MgYIr4 (F-43m) / PET-OMat-S (machine-learned potential) / average volume per atom: 17 Å^3/atom
Pt3S (#63) / HSE06 / formation energy: -0.1 eV/atom
wurtzite CdSe (#186), -1.5% uniaxial strain along [11-20] / PET-MAD-S 1.6 (machine-learned potential) / average volume per atom: 29 Å^3/atom; vs measured: unstrained CdSe (P63mc): volume = 28.05 Å³/atom (diffraction)
Cu, +1.5% biaxial strain in the (110) plane, other dimensions held / HSE12 / theoretical Eg: 0.0 eV; vs measured: unstrained Cu (Fm-3m): band gap = 0 eV (a metal, no gap)
TaTiN2 (#26) / HSE06 (remark: doubtful: it includes the strain energy of another functional's geometry) / formation energy: -1.1 eV/atom
Ti2Pt2Ni2InAl (P-4m2), -0.5% uniaxial strain along [001] / PBEsol / theoretical Eg: 0.0 eV
HfSn2GeO8 (Cmmm) / r²SCAN / B0: 220 GPa
ZrTiPt2Si2 (#115), -3% biaxial strain in the (001) plane / LDA / energy relative to the unstrained structure: 23.50 meV per atom / average in-plane stress (tensile positive): -7.157 GPa
Nb6CN2 (P312) / PBEsol / B0: 271 GPa
KNO2 (Amm2) / PBEsol / CBM effective mass: 2.91 m₀
K2In2PbSn (P4mm) / PBEsol / average volume per atom: 33 Å^3/atom
NiWO4 (P2/c) / HISS (remark: not the ground state) / average volume per atom: 11 Å^3/atom; vs measured: volume = 10.65 Å³/atom (diffraction)
Pb2BiI (R-3m) / r²SCAN / elastic stiffness constant C44: 21.72 GPa / νH: 0.281 / longitudinal wave velocity of the polycrystalline aggregate: 2.531 km/s / polycrystalline shear wave velocity: 1.398 km/s / Debye temperature from elastic constants: 138.4 K
Ti2WZn (#225) / PBEsol / average volume per atom: 15 Å^3/atom
ScRh2Ni (P4/mmm), on the lattice of ScRh2Pt / LDA / net spin moment: 0.0 μB/atom
Sn2PtSe6 (#162), +0.75% biaxial strain in the (0001) plane / LDA (VWN) / theoretical smallest direct gap: 0.885 eV
LaRuAs2 (#166) / PBEsol / Debye temperature from elastic constants: 327.2 K
Mn3Co4Ge (#139), +1.6% biaxial strain in the (100) plane / r²SCAN (remark: without LO-TO splitting) / ω_max(Γ): 302 cm⁻¹
CsPbBr3 (#140) / PBEsol / average ε∞: 4.649 / orientationally averaged refractive index in the long-wavelength limit: 2.156
Pb3SnSeS3 (Cm) / HSE06 (remark: doubtful: it includes the strain energy of another functional's geometry) / alloy formation enthalpy from the C2/m parent compounds Pb3SnS4 and Pb3SnSe4: 3.368 meV per atom
Sc3Si2 (#127) / HISS / density of electronic states g(E) within roughly 0.2 eV on either side of the Fermi level: 0.668 states/eV per atom
NiAl (#59) / PBEsol / density of electronic states g(E) within roughly 0.2 eV on either side of the Fermi level: 0.492 states/eV per atom / Fermi-surface average of vF: 5.031 10⁵ m/s / ħω_p (directional average): 5.607 eV / direction-averaged ρλ: 9.108 10⁻¹⁶ Ω m²
CaRhNiSi2 (I-4m2), -1.2% uniaxial strain along [110] / PBEsol (remark: without LO-TO splitting) / ω_max(Γ): 396 cm⁻¹
InGaAl2Sb4 (#115) / PET-MAD-S 1.6 (machine-learned potential) (remark: without LO-TO splitting) / ω_max(Γ): 322 cm⁻¹
MgHg2Zn3Te6 (#156), -3.6% uniaxial strain along [0001], other dimensions held / PET-OMAD-S+D3(BJ) (machine-learned potential) (remark: without LO-TO splitting) / ω_max(Γ): 303 cm⁻¹
Ga5N3As2 (#160), at 5 GPa / PBEsol / average volume per atom: 15 Å^3/atom
HfZr3O8 (#21) / r²SCAN+D3(BJ)-ATM / formation energy: -3.7 eV/atom
LaFe2Ge2 (#139), -0.8% uniaxial strain along [100] / MACE-MPA-0 (machine-learned potential) (remark: without LO-TO splitting) / ω_max(Γ): 247 cm⁻¹
NaHS (I4/m) / PBE0 / theoretical smallest direct gap: 4.691 eV
MgCdNb2S7 (#5) / optB86b-vdW / CBM effective mass: 0.45 m₀
FeRh2In (#166) / mBEEF (remark: not the ground state) / density of electronic states g(E) within roughly 0.4 eV on either side of the Fermi level: 0.642 states/eV per atom / largest atomic spin magnetic moment: 3.490 Bohr magnetons
MgAu2ZnAl (#156) / PBEsol+D3(BJ) / density of electronic states g(E) within roughly 0.2 eV on either side of the Fermi level: 0.233 states/eV per atom